Q: What does GGA-PBEsol give for rhombohedral LiF₂H (space group R-3m, #166) (+3% equibiaxial strain in (11-20))?
A: The lattice constant c is 13.55 Å, the density is 2.163 g/cm³, the mean distance to the nearest neighbour is 1.374 Å, the shortest distance from F to its first shell of neighbours is 1.153 Å, the longest distance from F to its first shell of neighbours is 1.153 Å and the strain normal to the (11-20) plane is -1.831 %.
Measurements on unstrained LiF2H (CsCl2I type, R-3m) find a = 3.003, c = 13.186 Å. Measurements on unstrained LiF2H (R-3m) find a density of 2.22 g/cm³.

Q: What does SevenNet-0 (machine-learned potential) give for tetragonal MnPd intermetallic (space group P4/mmm, #123) (remark: not the ground state)?
A: The volume is 15 Å³ per atom.
In the lab, it shows a volume of 14.84 Å³/atom (diffraction).

Q: What does HSE give for FeIrMnGa (space group F-43m)?
A: The calculated band gap is 0.0 eV.

Task: estimate the HISS result for orthorhombic manganese cobalt carbide (MnCoC₂) (space group Amm2, #38) (pressure: 6 GPa).
Answer: density of states within about 0.4 eV of the Fermi level 0.068 states/eV per atom